Ni2AlO4 in Fd-3m, No. 227 was studied in r²SCAN, where its volume equals 9.5 Å³/atom. Within r²SCAN, ε-cobalt monosilicide is found to have a volume of 10.5 Å³/atom. Within r²SCAN, CoIr in P-3m1, No. 164 is found to have a volume of 12.8 Å³/atom. Within r²SCAN, ScCu14Al in Amm2, No. 38 is found to have a volume of 12.2 Å³/atom. Within HSE, TiSn2O6 in Pbcn, No. 60 is found to have a volume of 11.2 Å³/atom. When TaVO5 (Pnma) is measured, the volume is 16.19 Å³/atom (diffraction). TaVO5 in P2_1/c, No. 14 was studied in r2SCAN+U+rVV10, where its volume equals 15.8 Å³/atom. Within HSE06+D3, CdAs2 in I4122 is found to have a volume of 23.9 Å³/atom. Experimentally, SmOCl (P4/nmm) has a volume of 17.76 Å³/atom (diffraction). Within r²SCAN, samarium oxide chloride in P4/nmm, No. 129 is found to have a volume of 17.9 Å³/atom. Within r²SCAN, WIr2 in Pnma, No. 62 is found to have a volume of 14.6 Å³/atom. CdScHf2N2 in P6_3/mmc, No. 194 was studied in DFT-LDA, where its volume equals 14.3 Å³/atom. half-Heusler ScPtSb in F-43m, No. 216 was studied in r²SCAN, where its volume equals 21.4 Å³/atom. Within r2SCAN+rVV10, Zn2SbI in I-42d, No. 122 is found to have a volume of 30.4 Å³/atom.